La8Ni2Sb5 (space group I-4) was studied in DFT (r2SCAN), where its E<sub>f</sub> equals -1.04 eV per atom.

ordered Se<sub>3</sub>Br<sub>1.5</sub>Cl<sub>0.5</sub> (space group P1) was studied in r²SCAN+D4, where its density equals 4.24 g/cc and its ΔE vs. competing phases equals 29 meV atom⁻¹.

Within DFT (PBEsol), BaWO4 (space group P4/nbm) is found to have a density of 6.50 g/cc. In experiments on BaWO4 (tetragonal, I41/a), the density is 6.4 g/cm³.

Within r²SCAN+D4, GeCl2F2 (space group P-43m) is found to have a density of 2.28 g/cc and a ΔE vs. competing phases of 47 meV atom⁻¹.

potassium lithium mercury sulfide (K<sub>4</sub>Li<sub>2</sub>Hg<sub>2</sub>S<sub>5</sub>) (space group Fmm2) was studied in r²SCAN+rVV10, where its net magnetization equals 0.00 μB per atom.

LiZnFeF6 (space group P-421m) was studied in r²SCAN+U, where its net magnetization equals 0.00 μB per atom.

Within r²SCAN+U, Cr5O8 (space group C2) is found to have an atomic volume of 9.8 Å^3/atom.

Cs2HgPdCl6 (space group Fm-3m) was studied in DFT (r2SCAN), where its atomic volume equals 27.8 Å^3/atom. Measurements on Cs2HgPdCl6 (I4/mmm) find a volume of 30.03 Å³/atom (diffraction).

Hf<sub>3</sub>Ir<sub>2</sub> intermetallic (space group P4/mbm) was studied in DFT (PBE), where its net magnetization equals 0.00 μB per atom.

SrNiTeO6 (space group P312) (element: Li) was studied in r²SCAN+U, where its average Li binding energy at interstitial sites equals 3.56 eV per atom, its average Li intercalation voltage equals 3.56 V, its volumetric strain ΔV/V<sub>0</sub> due to filling with Li equals 7.6 %, its lithium atoms accommodated per host formula unit equals 1 and its decomposition energy after filling with lithium (negative if stable) equals 23 meV atom⁻¹.

thallium nickel selenide (TlNi<sub>2</sub>Se<sub>3</sub>) (space group R-3m) was studied in DFT (PBE), where its E<sub>f</sub> equals -0.34 eV per atom.

GdCu<sub>2</sub>I<sub>4</sub>Br (space group I4/m) was studied in r²SCAN+rVV10, where its net magnetization equals 0.00 μB per atom.

Within r²SCAN+U, Ba2TiMoO6 (space group I4/mmm) is found to have a largest local moment of 1.05 Bohr magnetons, a μ<sub>0M</sub> of 0.00 T and an energy gain of the FM state over the most stable alternative spin configuration of -65 meV per magnetic atom.

scheelite-type lead molybdate was studied in r²SCANh, where its calculated band gap equals 3.72 eV.

Within hybrid DFT (HSE06), barium lanthanum oxide (BaLa<sub>2</sub>O<sub>4</sub>) (space group Fd-3m) is found to have a calculated min. direct gap of 4.86 eV, a density of 5.55 g/cc and a ΔE vs. competing phases of -2 meV atom⁻¹.

palladium vanadium sulfide (PdV<sub>4</sub>S<sub>8</sub>) (space group I-4m2) was studied in DFT (r2SCAN), where its E<sub>f</sub> equals -0.98 eV per atom.

Within r²SCAN+rVV10, thallium manganese selenide (Tl<sub>2</sub>Mn<sub>3</sub>Se<sub>4</sub>) (space group C222) is found to have a density of 6.46 g/cc, a ΔE vs. competing phases of 7 meV atom⁻¹ and a cohesive energy of 3.64 eV per atom.

Within DFT (r2SCAN), barium manganese bismuth oxide (Ba<sub>2</sub>Mn<sub>2</sub>Bi<sub>2</sub>O) (space group P6<sub>3</sub>/mmc) is found to have a density of 6.71 g/cc, a ΔE vs. competing phases of -49 meV atom⁻¹ and a cohesive energy of 3.82 eV per atom.

Tl4CdF6 (space group I4/mmm) was studied in a fit to the RPA's screening (on r²SCAN's bands), where its range-separation parameter equals 1.22 Å⁻¹.

Within r²SCAN+U, GeVO<sub>4</sub> (space group Pmmm) (remark: the magnetic order is undecided) is found to have a largest local moment of 0.84 Bohr magnetons and a μ<sub>0M</sub> of 0.20 T.

rubidium mercury indium fluoride (RbHgInF<sub>6</sub>) (space group Pmmm) was studied in r²SCAN+rVV10, where its atomic volume equals 19.4 Å^3/atom.

Within DFT (r2SCAN), strontium nickel cobalt oxide (Sr<sub>2</sub>NiCoO<sub>6</sub>) (space group C2/m) is found to have a largest local moment of 1.36 Bohr magnetons, a μ<sub>0M</sub> of 0.00 T and an energy gain of the FM state over the most stable alternative spin configuration of -18 meV per magnetic atom.

Within DFT (r2SCAN), Li3P7 (space group R3m) is found to have a bulk modulus K of 20 GPa.

Within PBEsol, harmonic, ordered Zr<sub>2.5</sub>Ti<sub>0.5</sub>O (space group P222<sub>1</sub>) is found to have a minimum PBEsol ω<sub>opt</sub> at Γ (< 0 if imaginary) of 71 cm^-1, a highest Γ-point phonon frequency without LO-TO splitting (PBEsol) of 465 cm^-1, a lowest cell-doubling zone-boundary phonon frequency from PBEsol (imaginary frequencies given as negative) of 36 cm^-1, a GGA-PBEsol frequency of the leading phonon instability (negative, 0 if absent) of 0 cm^-1, a PBEsol highest phonon frequency ω<sub>max</sub> of 471 cm^-1 and an average phonon frequency (PBEsol) of 237 cm^-1.

LiCoMn2O6 (space group R3) was studied in r²SCAN+U, where its density equals 5.06 g/cc.

lanthanum nickel iodide (La<sub>8</sub>Ni<sub>8</sub>I<sub>3</sub>) (space group P-6m2) was studied in DFT (r2SCAN), where its net magnetization equals 0.03 μB per atom.

CdZnPN<sub>3</sub> (space group P2<sub>1</sub>) was studied in HSEsol, where its net magnetization equals 0.00 μB per atom.

Within DFT (PBE), Hf2ZnGa (space group I4/mmm) is found to have an E<sub>f</sub> of -0.29 eV per atom.

Within DFT (PBE), scandium titanium manganese carbide (Sc<sub>2</sub>TiMnC<sub>4</sub>) (space group Immm) is found to have a calculated band gap of 0.00 eV.

Within DFT (r2SCAN), a (110)-oriented surface of B2 YAu (space group Pm-3m) is found to have a surface energy per unit area of 1.07 J/m².

Within DFT (r2SCAN), MnCo2Ge2 (space group P-3m1) is found to have a density of 7.91 g/cc, a cohesive energy of 4.17 eV per atom and a DOS at the Fermi level of 0.50 per eV per atom.

copper beryllium selenide (Cu<sub>2</sub>Be<sub>3</sub>Se<sub>4</sub>) (space group C2) was studied in DFT (r2SCAN), where its atomic volume equals 17.3 Å^3/atom.